DFT results

## Ge₂As₂Te₅ in P3̄m1, ε_[112̄0] = -2.25%, uniaxial
r²SCAN+rVV10 results
mean transverse strain: 0.686 %

## Zr2Ir in I4/mmm
r2SCAN results
resistivity times mean free path, ρλ (in the basal plane): 14.74 10⁻¹⁶ Ω m²
resistivity times mean free path, ρλ (along c): 11.21 10⁻¹⁶ Ω m²

## YRu₂Cu₂C in P4/mmm
HSE06 results
bulk modulus: 182 GPa

## PdRh₂Zn in I4̄m2
HISS results
calculated band gap: 0.00 eV

## Cd₂VO₄ in C2/m
MACE-MPA-0 (machine-learned potential) results
shear modulus (Hill average): 33.42 GPa
Young's modulus (Hill average): 90.93 GPa
highest zone-centre vibration of the computed cell: 683.1 cm⁻¹
Poisson's ratio (Hill average): 0.360
longitudinal speed of sound in a polycrystal: 5.157 km/s
transverse speed of sound in a polycrystal: 2.411 km/s

## HfRh₂Zn in Pmmm, in the unit cell of TaRh₂Zn
PBEsol results
electron-phonon coupling constant λ: 0.174
electrons' mean free path at 300 K: 19.65 nm

## Ta₂NbGe₆ in C222
r2SCAN results
formation energy: -0.24 eV per atom

## Na₂TlNbO₄ in I4̄2m, biaxial ε∥ = -1%, (001) plane
r2SCAN results
strain normal to the (001) plane: 1.815 %

## RbMgBi in P4/nmm, -1.5% biaxial strain in the (110) plane
HSE06 results
lattice constant a: 4.957 Å
lattice constant c: 8.608 Å
density: 5.006 g/cm³
mean distance to the nearest neighbour: 3.234 Å
shortest distance from Rb to its first shell of neighbours: 3.714 Å
longest distance from Rb to its first shell of neighbours: 3.917 Å

## Sr₄N₂HI in R3̄m
PBE0+SOC results
bulk modulus: 44 GPa

## Co₄Al₃GaGe₄ in I4mm
PET-OMat-S (machine-learned potential) results
formation energy: -0.30 eV per atom

## Pb4S2SeTe in I-42m
MACE-MPA-0 (machine-learned potential) results
volume: 40.2 Å³ per atom

## LuIn₂Ga₂N₅ in Imm2
LDA results
mean electron effective mass: 0.13 electron masses

## CsPdO₆Br in P312
evGW0@PBEsol results
calculated smallest direct gap: 3.358 eV

## ordered Cd₀.₂₅Zn₀.₇₅O in R3m
TPSS results
calculated smallest direct gap: 0.160 eV
experiment: Cd0.25Zn0.75O (alloy, P63mc): band gap 2.46 eV (film, near-band-edge luminescence)

## Rb₂MgCdF₆ in Fm3̄m
mBEEF results
formation energy: -3.12 eV per atom